DFT results

Compound; Symmetry; System; Theory; Remark; Magnetic moment [Bohr magnetons per atom]; experiment
Cu3 Nb1; Pm3̄m; -; r2SCAN meta-GGA; doubtful; 0.6; -
Ge1 Mn3; P6₃/mmc; +2.4% [11̄00] uniaxial strain, lateral dimensions fixed; DFT (PBEsol); -; 1.1; unstrained Ge1 Mn3 (D0_22, I4/mmm): saturation moment per atom 0.23 μB (298 K, composition Mn3.4Ge)
wolframite-type NiMoO4; P2/c; spins parallel; DFT (PBEsol); -; 0.3; -
Ag3 As2 Ce1; P3̄m1; constrained to the CeAg₃Sb₂ lattice; HSE06 hybrid DFT; -; 0.2; -
Cu1 Fe1 Ir6; P4/mmm; -1.2% [110] uniaxial strain; SOGGA; -; 0.0; -
NaTbTe2; R-3m; -; rMS-RPBEl; -; 1.5; -
Sr3CuRuO6; C2/c; -; DFT (PBEsol); -; 0.2; -
Cr2 Se2 Te2 Ti1; Cm; -1.5% [100] uniaxial strain; r2SCAN meta-GGA; -; 1.1; -
Cr1 Pd1 Se4; P2/m; collinear AFM, moments changing sign from one (010) plane to the next; rev-vdW-DF2; -; 0.0; -
Br2 Fe2 O4 Sr3; I4/mmm; -; HSEsol; -; 0.7; -
Fe2 P2 U1; P4/nmm; under biaxial strain of +1.5% in the (001) plane; r2SCAN meta-GGA; doubtful; 0.1; -
Cr1 O4 S1; C2/c; -; r2SCAN meta-GGA; -; 0.7; -
CuFeO₂ (cuprous ferrite); C2/m; -; DFT (PBEsol); -; 0.0; CuFeO2 (delafossite, rhombohedral, R-3m): saturation moment per atom 1.25 μB (powder, in a saturating field, 8 K, pulsed-field magnetization)
Ge1 Mn1 Te3; R3̄; FM state; N12; -; 0.6; -
Fe5 In1; Cmmm; -; r2SCAN meta-GGA; -; 2.2; -
Fe3 Mn1 Pt1; I4mm; -; TASK; -; 2.5; -
FeCoNi2; I4/mmm; -; DFT (PBEsol); -; 1.4; -
CdZnCr3O8; P63mc; -; PBE+U; -; 0.5; -
Ca2NiO3F; P4/nmm; on the lattice of Sr2NiO3F; r2SCAN+rVV10; -; 0.1; -
C2 Fe1 Mg1 O6; R3̄; -; LAK; -; 0.4; -
MnRh2S4; Fd-3m; -; DFT-LDA; -; 0.0; -
S6 Ta2 V1; P3̄1m; -; r2SCAN+D3(BJ); -; 0.3; -
NiCl₃ (nickel trichloride); R3̄; -; SOGGA; -; 0.2; -
VSe; Cmcm; -; SCAN; -; 0.0; -
Ag2 Eu1 Si2; I4/mmm; under biaxial strain of +1.6% in the (110) plane; r2SCAN meta-GGA; -; 1.4; -
Ni3Rh3Al2; Pmmm; on the lattice of Pt3Rh3Al2; DFT-LDA; -; 0.0; -
Sr2HfNiO6; P4/mmm; -1.5% biaxial strain in the (110) plane; DFT-LDA; -; 0.0; -
Cu2 Mn1 Pt1; P4/mmm; -; HSE03; -; 1.2; -
L12 TiCo₃; Pm3̄m; +1.5% [111] uniaxial strain; PBEsol+SOC; -; 0.6; -
Al5 Mn3; Cmmm; -; MS-PBEl; -; 0.0; -
Cu1 Fe3 Ni7 Pt1; Pmmm; -; HSE06 hybrid DFT; -; 1.4; -
Ni2AgCu5; C2/m; +2% biaxial strain in the (010) plane; r2SCAN meta-GGA; -; 0.1; -